Computed values

DFT-r2SCAN run on Tb₅Al₄C₆H₂ (#166) finished: volume = 13.7 Å³/atom
r²SCAN+rVV10 run on quartz (SiO₂) (#154) finished: volume = 12.3 Å³/atom; vs expt.: volume 12.54 Å³/atom (diffraction)
DFT-PBE run on Sr-Al compound Sr₅Al₉ (#166) finished: volume = 25.3 Å³/atom; vs expt.: volume 25.47 Å³/atom (diffraction)
DFT-r2SCAN run on ScSF (#129) finished: volume = 13.7 Å³/atom
DFT-r2SCAN run on K₂NaScBr₆ (potassium sodium scandium bromide) (#14) finished: volume = 31.4 Å³/atom
DFT-r2SCAN run on NdRh₄B₄ (neodymium rhodium boride) (#137) finished: volume = 11.9 Å³/atom
DFT-r2SCAN run on NdRhSi (P4/nmm) finished: volume = 20.2 Å³/atom
DFT-PBEsol run on Ge₉As (#156) finished: volume = 22.4 Å³/atom
DFT-PBE run on SrAu₃Ge (strontium gold germanide) (#129) finished: volume = 22.8 Å³/atom; vs expt.: volume 21.61 Å³/atom (173 K, diffraction)
DFT-r2SCAN run on W₂AlB₂ (tungsten aluminum boride) (#127) finished: volume = 10.8 Å³/atom
DFT-r2SCAN run on ErFe₂B₂ (erbium iron boride) (#139), without spin polarization finished: volume = 11.8 Å³/atom; vs expt.: ErFe2B2 (I4/mmm): volume 11.60 Å³/atom (diffraction)
DFT-r2SCAN run on CsAuF₆ (cesium gold fluoride) (#216) finished: volume = 23.7 Å³/atom
DFT-r2SCAN run on USn3 (Pm-3m) finished: volume = 25.5 Å³/atom; vs expt.: volume 24.38 Å³/atom (diffraction)
DFT-PBE run on Rb-Rh-Pb compound Rb₂Rh₃Pb₅ (#166) finished: volume = 30.6 Å³/atom
r²SCAN+rVV10 run on ThCu2Ge2 (I4/mmm) finished: volume = 17.4 Å³/atom
vdW-DF-cx run on RbKI (rubidium potassium iodide) (#160) finished: volume = 60.0 Å³/atom